Simulation summary

Calculations on the (010) surface plane of CdZn₂O₃ [Cc] with the study of adsorption in HSE06+D4 (starting from r2SCAN's structures) yield a HSE06-D4 adsorption energy of H₂O of -1.35 eV, a HSE06-D4 adsorption energy of NH₃ of -1.37 eV and a HSE06-D4 relative adsorption energy ΔΔE_ads(H₂O − NH₃) of 0.02 eV.
With DFT-LDA, we obtain for the (112̄0) surface plane of ordered Hf₀.₅Zr₀.₅ [P6̄m2] a specific surface energy of 2.01 J m⁻².
Calculations on thorium nitride [P4/nmm] with r2SCAN meta-GGA yield an atomic volume of 25.3 Å^3/atom. In experiments on ThN (Fm-3m), the volume is 17.01 Å³/atom (diffraction).
With HSE06 hybrid DFT, we obtain for Pb₃TeSe₂ [P3̄m1] a computed smallest valence-to-conduction band separation at the same k-point of 0.89 eV and a computed E_gap with SO coupling of 0.21 eV.
Calculations on the (0001) surface plane of Pt₃Se₄ [R3̄m] with RPA, on RPBE's structures yield a ΔE_ads of OH at the RPA level of 1.17 eV, an oxygen adsorption energy in the random phase approximation of 2.12 eV and an atomic oxygen adsorption energy minus OH adsorption energy within the random-phase approximation (RPA) of 0.95 eV.
Calculations on Ba₇CdAs₁₆S₃₂ [P1] with HSEsol yield a density of 3.77 g/cm3 and a formation energy ΔE_cp relative to the most competing phases of 66 meV/atom.
Calculations on yttrium molybdate [C2/c] with r2SCAN meta-GGA yield a G-modulus of 34 GPa and a tensile modulus of 90 GPa.
Calculations on Ba₃Ag₂S₄ [C2/m] with r2SCAN meta-GGA yield an atomic volume of 26.7 Å^3/atom.
Calculations on the (001) surface plane of perovskite lanthanum lutetium oxide with r2SCAN+rVV10 yield a specific surface energy of 1.43 J m⁻².
Calculations on Mg₃₀CoMnO₃₂ [P4/mmm] with r2SCAN+U yield a G-modulus of 130 GPa and a tensile modulus of 309 GPa.
With r2SCAN meta-GGA, we obtain for La₇Ir₃ [P6₃mc] an atomic volume of 29.6 Å^3/atom.
Calculations on neutral V_O in Ga₂Al₄O₉ [P3̄c1] with HSE06 hybrid DFT yield a M_tot(with vacancy) − M_tot(pristine) of 0.00 Bohr magnetons.